Computed values

formula, space group, system, functional, remark, result, observed
PdErAsP, #129, "(100) face, 3.9 Å thick layer", PBEsol+SOC, -, largest local spin magnetic moment μ_spin 2.293 Bohr magnetons; largest absolute orbital contribution to an atom's magnetic moment 3.296 Bohr magnetons, -
Fe2MnF8, #121, -, HISS, not the ground state, largest local spin magnetic moment μ_spin 4.477 Bohr magnetons, -
ZnSrSbF, #129, "neutral interstitial Zn, 32 atoms/cell", LDA, -, largest local spin magnetic moment μ_spin 0.000 Bohr magnetons, -
chalcopyrite ZnGeAs2, -, "Ni replacing Zn, 6.25% Ni doping", HSE06, -, largest local spin magnetic moment μ_spin 1.188 Bohr magnetons, -
PH4Br, #129, "neutral interstitial H, 48 atoms/cell", r2SCAN+rVV10, "doubtful: differences from other cells or methods may come from unequal k-meshes, smearings or other settings", largest local spin magnetic moment μ_spin 0.313 Bohr magnetons, -
ReLa2LiO6, #14, "neutral O monovacancy (site 2 of 3), 40 atoms/cell", r2SCAN, -, largest local spin magnetic moment μ_spin 1.521 Bohr magnetons, -
double perovskite NiMnIn2O6, -, "(010) face, 8.0 Å thick layer", r2SCAN+rVV10, -, largest local spin magnetic moment μ_spin 2.742 Bohr magnetons, -
H6AsNO4, #122, "C replacing N, on 1 of 4 sublattice sites", r2SCAN+D3(BJ)-ATM, doubtful: the cell's symmetry or starting geometry may have kept it from a lower structure, largest local spin magnetic moment μ_spin 0.210 Bohr magnetons, -
NiBa2F6, -, "(0001)-oriented film, thickness t ≈ 9 Å (ordered-cell indices), Pb substitution at the outermost Ba sites", rVV10, -, largest local spin magnetic moment μ_spin 1.652 Bohr magnetons, -
PdPtMn2, #47, "(110) face, 6.6 Å thick layer", PBEsol, "not the ground state; doubtful: differences from other cells or methods may come from unequal k-meshes, smearings or other settings", largest local spin magnetic moment μ_spin 3.920 Bohr magnetons, -
brannerite (Ti2UO6), -, "(110) face, 3.4 Å thick layer", PBEsol, -, largest local spin magnetic moment μ_spin 1.408 Bohr magnetons, -
PuSrO4, #166, -, HSEsol, -, largest local spin magnetic moment μ_spin 2.425 Bohr magnetons, -
CrCsSe2, #160, -, r2SCAN+rVV10, -, largest local spin magnetic moment μ_spin 3.133 Bohr magnetons, -
V2Si2O7, #227, -, SOGGA11, -, largest local spin magnetic moment μ_spin 1.869 Bohr magnetons, -
MnCa2Se3, #63, -, r2SCAN, -, largest local spin magnetic moment μ_spin 4.289 Bohr magnetons, -
La2GdO3, #164, "(10-10) face, 6.1 Å thick layer", HSE06, doubtful: the result may have an error that comes from the set-up or the analysis, largest local spin magnetic moment μ_spin 6.947 Bohr magnetons, -
CoFe3Mn, #44, -, HSE06, doubtful: the result may owe much to the strain of another method's geometry, largest local spin magnetic moment μ_spin 3.522 Bohr magnetons, -
ZnEuSbF, #129, "(100) face, 8.5 Å thick layer", PBEsol, -, largest local spin magnetic moment μ_spin 6.724 Bohr magnetons, -
Mo2FeCsO8, #147, -, r2SCAN, not the ground state, largest local spin magnetic moment μ_spin 4.081 Bohr magnetons, -
VMg3O4, #221, -, PBEsol+SOC, -, largest local spin magnetic moment μ_spin 2.409 Bohr magnetons; largest absolute orbital contribution to an atom's magnetic moment 0.030 Bohr magnetons, -
TiNaCs2F6, #225, "(110) face, 6.2 Å thick layer", PBEsol, -, largest local spin magnetic moment μ_spin 0.727 Bohr magnetons, -
YCrO3, Pnma, -, PBEsol, not the ground state, largest local spin magnetic moment μ_spin 2.319 Bohr magnetons, "ordered moment 2.45 μB (for Cr, at 12 K, by neutron diffraction, on a powder)"
InNiO3, R3c, "Sn substituting for Ni, 1 in 8", r2SCAN, -, largest local spin magnetic moment μ_spin 1.357 Bohr magnetons, -
MoFeO4Cl, #129, "isolated sheet, 2 ML", optB88-vdW, not the ground state, largest local spin magnetic moment μ_spin 3.848 Bohr magnetons, -
BaCoSeSO8, Cm, -, B3PW91, -, largest local spin magnetic moment μ_spin 2.732 Bohr magnetons; median optical excitation energy 14.34 eV, -
NbVO4, #12, "(001) face, 6.2 Å thick layer", r2SCAN, -, largest local spin magnetic moment μ_spin 1.553 Bohr magnetons, -
1T-NiLi2O2, -, "(0001) face, 4.9 Å thick layer", r2SCAN, -, largest local spin magnetic moment μ_spin 1.616 Bohr magnetons, -
Mn2GeBr6, #12, -, LDA+U, -, largest local spin magnetic moment μ_spin 4.593 Bohr magnetons, -
CrCa3N3, #63, "(001) face, 10.0 Å thick layer", r2SCAN, -, largest local spin magnetic moment μ_spin 0.762 Bohr magnetons, -
FeBa3N3, #176, -, HSE12s, -, largest local spin magnetic moment μ_spin 2.155 Bohr magnetons, -
HfBa2Te4, #11, "neutral Hf monovacancy, 28 atoms/cell", r2SCAN, doubtful, largest local spin magnetic moment μ_spin 0.653 Bohr magnetons, -
CrPd5Te, P4/mmm, -, HSEsol, not the ground state, largest local spin magnetic moment μ_spin 3.597 Bohr magnetons, -